With revPBE, we obtain for Ti2NbVSi4 in Pmm2 a calculated energy gap of 0.00 eV.
With PBEsol, we obtain for ordered HgSe$_{0.75}$S$_{0.25}$ in P$\bar{4}$3m (-2.4% biaxial strain in the (001) plane) a calculated energy gap of 0.00 eV.
With PBEsol, we obtain for Nb2WCrN4 in Amm2 (-2% biaxial strain in the (001) plane) a unit-cell edge length a of 2.812 angstrom, a b of 5.481 angstrom, a c-axis lattice parameter of 10.00 angstrom, a volumetric mass density of 10.29 g/cm^3, an average nearest-neighbor distance of 2.125 angstrom and a shortest N nearest-neighbour distance of 2.111 angstrom.
With PET-OMAD-S (machine-learned potential), we obtain for orthorhombic PtSi in Pnma (+2% biaxial strain in the (001) plane) a lowest optical-branch frequency at the BZ center (negative for an imaginary mode) of -33.61 cm-1.
Calculations on LiCa2In in Fm-3m with PBE+D3(BJ) yield an average DOS within approximately ±0.2 eV of the Fermi level of 0.556 states/eV per atom, a mean Fermi velocity ⟨v$_{F}$⟩ of 3.529 10⁵ m/s, a shear modulus (VRH average) of 21.58 GPa, a polycrystalline Young's modulus (Hill) of 52.39 GPa, an elastic stiffness constant C$_{11}$ of 45.88 GPa and an elastic stiffness constant C$_{12}$ of 22.79 GPa.
Calculations on Cu3Au-type PtNi$_{3}$ (at 4 GPa) with PET-OMat-S (machine-learned potential) yield a volume per atom of 11.9 A^3/atom.
Calculations on Ga5AlP5As in Cm (at 0.5 GPa) with HSE06@PBE yield a calculated E$_{g}$^dir of 1.625 eV.
Calculations on FeMg3S8 in R-3 (-4.5% biaxial strain in the (11-20) plane) with PBEsol yield a volume per atom of 15.9 A^3/atom.
In experiments on Mg0.5Zn0.5O (alloy, P63mc), the band gap is 4.5 eV (film). With PBEsol, we obtain for ordered Mg$_{0.5}$Zn$_{0.5}$O in C2 (-0.75% uniaxial strain along [010]) a calculated energy gap of 1.84 eV.
Experiment gives SiC (8H, P63mc) a band gap of 2.86 eV (indirect, exciton gap). Calculations on 14H-SiC in P3m1 with PBE yield a calculated energy gap of 1.81 eV.
With r²SCAN, we obtain for ordered Sn$_{0.1}$Si$_{0.4}$Ge$_{0.5}$ in I$\bar{4}$ an E$_{f}$ of 0.03 eV/atom.
With PBE+U, we obtain for CoV$_{3}$O$_{7}$ in R$\bar{3}$ an E$_{f}$ of -2.21 eV/atom.
With PBEsol, we obtain for Sc$_{2}$CO in R$\bar{3}$m (+0.8% biaxial strain in the (0001) plane) an average DOS within approximately ±0.2 eV of the Fermi level of 0.084 states/eV per atom, an elastic strain energy of 1.664 meV per atom and a mean in-plane stress σ$_{∥}$ (positive = tensile) of 3.105 GPa.
In experiments on unstrained CrNiAs (P-62m), the ordered moment is 1.25 μB (powder, for Cr, neutron diffraction). With revPBE, we obtain for CrNiAs in P$\bar{6}$2m (+4.5% shear strain between [11-20] and [1-100]) an average DOS within approximately ±0.2 eV of the Fermi level of 0.363 states/eV per atom, a spin polarization P close to the Fermi level of 13.94 %, a largest atomic spin magnetic moment of 3.408 Bohr magnetons, an elastic strain energy of 5.204 meV per atom and a shear stress of 2.607 GPa.
Calculations on Er$_{4}$Mn$_{7}$Si$_{6}$ in Im$\bar{3}$m with PBE yield a unit-cell edge length a of 8.205 angstrom.
Calculations on AuCd in P$\bar{6}$m2 with PW91 (remark: doubtful: it includes the strain energy of another functional's geometry) yield a total energy with respect to the Pmma structure of 58.06 meV per atom.
With r2SCAN+rVV10, we obtain for Pb$_{2}$HgZnS$_{4}$ in Cm a hole eff. mass (directional harmonic avg.) of 1.024 m₀.
As measured, unstrained Sb (R-3m) has a volume of 29.99 Å³/atom (78 K, diffraction). With PBE+D3, we obtain for rhombohedral antimony (-1.2% biaxial strain in the (0001) plane) a volume per atom of 31.1 A^3/atom.
With r²SCAN, we obtain for Ag$_{2}$NiCrF$_{7}$ in Imma a largest atomic spin magnetic moment of 2.900 Bohr magnetons.
Calculations on MnFeCo$_{3}$Ni$_{3}$ in P4mm with PBEsol yield a volume per atom of 10.6 A^3/atom.
Calculations on ordered In$_{0.5}$Sc$_{0.5}$N in P3m1 with MACE-MPA-0 (machine-learned potential) yield an incompressibility of 110 GPa.
As measured, unstrained Si3N4 (amorphous) has a band gap of 5.0 eV (approximate value). With HSE06@PBE, we obtain for beta-silicon nitride in P6$_{3}$/m (+0.75% shear strain between [11-20] and [1-100]) a calculated energy gap of 5.71 eV.
Calculations on Mg$_{2}$AsCl in R3m (+1.5% biaxial strain in the (0001) plane) with PBEsol yield a unit-cell edge length a of 4.432 angstrom, a c-axis lattice parameter of 18.42 angstrom, a volumetric mass density of 2.527 g/cm^3, an average nearest-neighbor distance of 2.547 angstrom, a shortest Cl nearest-neighbour distance of 2.669 angstrom and a longest Cl bond length in the first coordination shell of 2.702 angstrom.
Measurements on Ni3S2 (R32) find a = 5.745, c = 7.139 Å and a density of 5.867 g/cm³ (rhombohedral, 300 K). With PBEsol, we obtain for Ni3S2 in R32 a unit-cell edge length a of 5.637 angstrom, a c-axis lattice parameter of 7.002 angstrom, a volumetric mass density of 6.209 g/cm^3, an average nearest-neighbor distance of 2.217 angstrom, a shortest Ni nearest-neighbour distance of 2.217 angstrom and a longest Ni bond length in the first coordination shell of 2.494 angstrom.
With r²SCAN, we obtain for Ba$_{2}$HfZrO$_{6}$ in Fm$\bar{3}$m (at 3 GPa) a conduction-band effective mass of 0.50 m₀.
Calculations on MgSiO$_{3}$ (magnesium metasilicate) in C2/m (+3% biaxial strain in the (001) plane) with rigid-ion Morse (force field) yield an elastic strain energy of 15.96 meV per atom and a mean in-plane stress σ$_{∥}$ (positive = tensile) of 7.861 GPa.
With optB88-vdW, we obtain for PbSrF$_{4}$ in R$\bar{3}$m (remark: without LO-TO splitting) a highest phonon wavenumber at q = 0 (without LO–TO splitting) of 309 cm-1.
Calculations on MoHfP$_{2}$ in P$\bar{3}$m1 with SCAN yield a calculated energy gap of 0.00 eV.
With SevenNet-l3i5 (machine-learned potential), we obtain for Cu$_{2}$ZnSiO$_{4}$ in P$\bar{3}$m1 an elastic stiffness constant C$_{44}$ of 16.55 GPa.
Calculations on GaAl$_{2}$NP$_{2}$ in I$\bar{4}$m2 with PBE yield a volume per atom of 16.7 A^3/atom.
Calculations on MoTaW2 in P4/mmm with SevenNet-0 (machine-learned potential) yield a lowest optical-branch frequency at the BZ center (negative for an imaginary mode) of 68.11 cm-1.
With LDA, we obtain for TaAsCl in P$\bar{3}$m1 an average DOS within approximately ±0.4 eV of the Fermi level of 0.451 states/eV per atom.